Simulation summary

InSiTe in R-3m, rhombohedral; r2SCAN+rVV10; G-modulus: 20.8 GPa; Young's modulus (Y): 51.3 GPa; Poisson's ratio σ: 0.23; crystallographic density D_x: 5.02 g/cc; bulk modulus: 29.3 GPa; Ranganathan–Ostoja-Starzewski anisotropy index: 1.1
ScMgInGa in Pmmm, orthorhombic; r²SCAN; G-modulus: 51.9 GPa; Young's modulus (Y): 124 GPa; Poisson's ratio σ: 0.20; crystallographic density D_x: 5.29 g/cc; bulk modulus: 68.3 GPa; Ranganathan–Ostoja-Starzewski anisotropy index: 0.08
In4Ge in C2/m; r²SCAN; G-modulus: 7.9 GPa; Young's modulus (Y): 22.3 GPa; Poisson's ratio σ: 0.42; crystallographic density D_x: 7.01 g/cc; bulk modulus: 43.6 GPa; Ranganathan–Ostoja-Starzewski anisotropy index: 1.5
BaAl2Sb2O7 in R32, rhombohedral; r²SCAN; G-modulus: 24.6 GPa; Young's modulus (Y): 65.1 GPa; Poisson's ratio σ: 0.32; crystallographic density D_x: 4.39 g/cc; bulk modulus: 58.9 GPa; Ranganathan–Ostoja-Starzewski anisotropy index: 1.1
Be4B6O12Se in I-43m, cubic; r²SCAN; G-modulus: 140 GPa; Young's modulus (Y): 342 GPa; Poisson's ratio σ: 0.22; crystallographic density D_x: 3.30 g/cc; bulk modulus: 204 GPa; Ranganathan–Ostoja-Starzewski anisotropy index: 0.17
NiCoS4 in P2/m; r2SCAN+rVV10; G-modulus: 35.1 GPa; Young's modulus (Y): 90.4 GPa; Poisson's ratio σ: 0.29; crystallographic density D_x: 4.51 g/cc; bulk modulus: 58.5 GPa; Ranganathan–Ostoja-Starzewski anisotropy index: 4.2
Ca2PdAu in P4/mmm; r²SCAN; G-modulus: 24.9 GPa; Young's modulus (Y): 65.3 GPa; Poisson's ratio σ: 0.31; crystallographic density D_x: 7.07 g/cc; bulk modulus: 57.8 GPa; Ranganathan–Ostoja-Starzewski anisotropy index: 0.01
EuDy2S4 in Pnma; r²SCAN; G-modulus: 34.6 GPa; Young's modulus (Y): 87.2 GPa; Poisson's ratio σ: 0.26; crystallographic density D_x: 5.99 g/cc; bulk modulus: 58.4 GPa; Ranganathan–Ostoja-Starzewski anisotropy index: 0.37
Ca10Sn6F in I-42m, tetragonal; r²SCAN; G-modulus: 25.0 GPa; Young's modulus (Y): 61.6 GPa; Poisson's ratio σ: 0.23; crystallographic density D_x: 3.74 g/cc; bulk modulus: 37.6 GPa; Ranganathan–Ostoja-Starzewski anisotropy index: 0.49
Mo4MnSi3 in I4/mcm, tetragonal; r²SCAN; G-modulus: 126 GPa; Young's modulus (Y): 320 GPa; Poisson's ratio σ: 0.27; crystallographic density D_x: 7.86 g/cc; bulk modulus: 229 GPa; Ranganathan–Ostoja-Starzewski anisotropy index: 0.07
YAgGa2Al in I-4m2, tetragonal; r²SCAN; G-modulus: 55.9 GPa; Young's modulus (Y): 139 GPa; Poisson's ratio σ: 0.24; crystallographic density D_x: 6.37 g/cc; bulk modulus: 90.4 GPa; Ranganathan–Ostoja-Starzewski anisotropy index: 0.08
Y3CBi in Cmmm, orthorhombic; r²SCAN; G-modulus: 45.9 GPa; Young's modulus (Y): 113 GPa; Poisson's ratio σ: 0.23; crystallographic density D_x: 6.66 g/cc; bulk modulus: 70.5 GPa; Ranganathan–Ostoja-Starzewski anisotropy index: 0.36
K2S2O8 in P-1, triclinic; r²SCAN; G-modulus: 11.1 GPa; Young's modulus (Y): 28.5 GPa; Poisson's ratio σ: 0.28; crystallographic density D_x: 2.47 g/cc; bulk modulus: 18.5 GPa; Ranganathan–Ostoja-Starzewski anisotropy index: 3.4; vs observed: density = 2480 kg/m³ (298 K)
SrSnIrO6 in P-31c, trigonal; r²SCAN; G-modulus: 42.6 GPa; Young's modulus (Y): 112 GPa; Poisson's ratio σ: 0.31; crystallographic density D_x: 6.29 g/cc; bulk modulus: 86.7 GPa; Ranganathan–Ostoja-Starzewski anisotropy index: 0.96
HfTiO4 in P-1, triclinic; r²SCAN; G-modulus: 75.3 GPa; Young's modulus (Y): 199 GPa; Poisson's ratio σ: 0.32; crystallographic density D_x: 7.40 g/cc; bulk modulus: 168 GPa; Ranganathan–Ostoja-Starzewski anisotropy index: 2.1; vs observed: HfTiO4 (Pbcn): density = 7.21 g/cm³; HfTiO4 (columbite-type (alpha-PbO2), disordered cations, Pbcn): bulk modulus = 147 GPa (ceramic, 300 K, high-pressure x-ray diffraction)
yavapaiite-type BaZr(PO4)2; r²SCAN; G-modulus: 36.1 GPa; Young's modulus (Y): 90.6 GPa; Poisson's ratio σ: 0.25; crystallographic density D_x: 3.85 g/cc; bulk modulus: 52.7 GPa; Ranganathan–Ostoja-Starzewski anisotropy index: 1.1
AgAlP2S6 in C2; r2SCAN+rVV10; G-modulus: 20.2 GPa; Young's modulus (Y): 51.0 GPa; Poisson's ratio σ: 0.26; crystallographic density D_x: 3.18 g/cc; bulk modulus: 27.6 GPa; Ranganathan–Ostoja-Starzewski anisotropy index: 4.8
LiCaGe in Pnma, orthorhombic; r²SCAN; G-modulus: 25.4 GPa; Young's modulus (Y): 62.9 GPa; Poisson's ratio σ: 0.24; crystallographic density D_x: 3.08 g/cc; bulk modulus: 39.9 GPa; Ranganathan–Ostoja-Starzewski anisotropy index: 0.34
Ag2MgSnSe4 in I-4; r2SCAN+rVV10; G-modulus: 11.9 GPa; Young's modulus (Y): 33.1 GPa; Poisson's ratio σ: 0.39; crystallographic density D_x: 5.19 g/cc; bulk modulus: 51.2 GPa; Ranganathan–Ostoja-Starzewski anisotropy index: 1.0
Sr2ZrPt4Ga3 in P-4m2; r²SCAN; G-modulus: 20.9 GPa; Young's modulus (Y): 58.4 GPa; Poisson's ratio σ: 0.40; crystallographic density D_x: 10.2 g/cc; bulk modulus: 85.6 GPa; Ranganathan–Ostoja-Starzewski anisotropy index: 3.4
Y5Si2Te2 in Cmce; r2SCAN+rVV10; G-modulus: 39.0 GPa; Young's modulus (Y): 97.4 GPa; Poisson's ratio σ: 0.25; crystallographic density D_x: 5.46 g/cc; bulk modulus: 64.0 GPa; Ranganathan–Ostoja-Starzewski anisotropy index: 0.30
MnGaAl3 in Imma; r²SCAN; G-modulus: 50.5 GPa; Young's modulus (Y): 126 GPa; Poisson's ratio σ: 0.25; crystallographic density D_x: 4.33 g/cc; bulk modulus: 84.2 GPa; Ranganathan–Ostoja-Starzewski anisotropy index: 1.6
Fe6Si2B in P-62m; r²SCAN; G-modulus: 105 GPa; Young's modulus (Y): 269 GPa; Poisson's ratio σ: 0.28; crystallographic density D_x: 6.94 g/cc; bulk modulus: 206 GPa; Ranganathan–Ostoja-Starzewski anisotropy index: 0.34
Ag6Au3In2 in C2/m, monoclinic; r²SCAN; G-modulus: 24.0 GPa; Young's modulus (Y): 67.0 GPa; Poisson's ratio σ: 0.40; crystallographic density D_x: 12.3 g/cc; bulk modulus: 108 GPa; Ranganathan–Ostoja-Starzewski anisotropy index: 1.9